According to HSE06, NaB3O5 in P2_1/c, No. 14 has an a of 9.021 Å, a unit-cell edge length b of 11.023 Å, a length of lattice vector c of 12.092 Å and a ∠(a, c) of 90.83 degrees.

According to PBE, LiZnN in F-43m, No. 216 has a formation energy from the elements of -0.26 eV/atom. In experiments on LiZnN (F-43m), the formation enthalpy is -137 kJ/mol, or -0.475 eV/atom (powder, high-temperature oxide melt drop solution calorimetry).